{"formula": "Ba2CuSeO6", "sg": "I4/mmm", "xc": "HSE", "largest atomic moment [μB]": 0.75, "magnetisation [T]": 0.00, "lead of parallel spins over the best other order [meV per magnetic atom]": -23}
{"formula": "Ga7Ni5Y", "sg": "Imm2", "xc": "r²SCAN", "formation energy [eV/atom]": -0.46}
{"formula": "behierite (tantalum orthoborate)", "xc": "HSE", "computed least direct gap [eV]": 5.29, "computed band gap with spin-orbit coupling [eV]": 5.25}
{"formula": "Pt2BaP3", "sg": "P21/c", "xc": "G0W0 from HSE06", "least direct gap by G0W0 from HSE06 [eV]": 0.95, "excess of the least direct gap over the band gap by G0W0 from HSE06 [eV]": 0.42}
{"formula": "MnMgN2", "sg": "R-3m", "xc": "r²SCAN", "computed least direct gap [eV]": 1.32}
{"formula": "Mg7Ca6H26", "sg": "C2/m", "xc": "HSE", "computed band gap [eV]": 3.77}
{"formula": "Al2SbP", "sg": "I-42d", "xc": "r²SCAN", "shear modulus [GPa]": 41, "Young's modulus [GPa]": 103}
{"formula": "SnCdCu2Te2S2", "sg": "C2", "xc": "r2SCAN+rVV10", "formation energy [eV/atom]": -0.36}
{"formula": "Mn2VGe", "sg": "Fm-3m", "xc": "r2SCAN+DMFT at 600 K with a fixed double counting, paramagnetic", "paramagnet's gap by DMFT [eV]": 0.0, "largest instantaneous local moment along one axis by DMFT [μB]": 2.11}
{"formula": "Na2CN2", "sg": "C2/m", "xc": "r²SCAN", "magnetic moment [μB/atom]": 0.00}
{"formula": "NiCu4Se4", "sg": "I-42m", "xc": "r²SCAN", "mean voltage with Li down to 0.05 V [V]": 1.52, "capacity for Li down to 0.05 V [mAh/g]": 426, "change of volume with Li down to 0.05 V [%]": 81}
{"formula": "sodium cuprate(III) (NaCuO2)", "sg": "C2/m", "case": "permittivity: HSE06", "xc": "an optimally tuned hybrid (PBE-based, from HSE06's permittivity, with a spin-orbit correction)", "computed excess of the least direct gap over the band gap, by the optimally tuned hybrid [eV]": 0.37}
{"formula": "HgAg2GeSe4(102) surface", "sg": "I-42m", "xc": "r²SCAN", "surface energy [J/m2]": 0.29}
{"formula": "Cd5TeSe4", "sg": "P3m1", "xc": "HSE", "computed least direct gap [eV]": 0.84, "measured": "CdSe0.8Te0.2 (alloy, P63mc): band gap 1.56 eV (film, optical absorption)"}
{"formula": "dihafnium nitride (Hf2N)", "sg": "P42/mnm", "xc": "r²SCAN", "magnetic moment [μB/atom]": 0.00}
{"formula": "LiAg4F5", "sg": "I4", "xc": "r²SCAN", "magnetic moment [μB/atom]": 0.00}